At the r2SCAN meta-GGA level, Zn3(PO4)2 in P-1 shows a shear modulus of 42 GPa and a Young's modulus of 110 GPa.
At the r2SCAN meta-GGA level, B27 FeB shows a volume of 8.1 Å³/atom. When FeB (Pnma) is measured, the volume is 8.23 Å³/atom (300 K, diffraction).
At the HSE06 hybrid DFT level, cubic pyrochlore AgSbO3 shows a calculated least direct gap of 2.12 eV and a calculated band gap with spin-orbit coupling of 2.00 eV. Experimentally, it has a band gap of 2.3 eV (powder, spectroscopic ellipsometry) and an optical gap of 2.3 eV (at room temperature, by spectroscopic ellipsometry, on a polished pressed pellet).
According to r2SCAN+U, La2NiO5 in C2/m, No. 12 has a calculated least direct gap of 1.41 eV.
According to r2SCAN+rVV10, Mg2Cd3S5 in Cmc21, No. 36 has a density of 3.78 g/cm³, an energy above competing phases of 20 meV/atom and a cohesive energy of 3.43 eV/atom.
According to r2SCAN meta-GGA, LaNiB in P4/nmm, No. 129 has a volume of 18.5 Å³/atom.
At the r2SCAN+rVV10 level, MgSiO2(TeO3) in C2/c, No. 15 shows a density of 4.27 g/cm³, an energy above competing phases of 22 meV/atom and a cohesive energy of 5.28 eV/atom.
According to r2SCAN+rVV10, GaC3N5 in P2/m, No. 10 has a net moment of 0.00 μB/atom.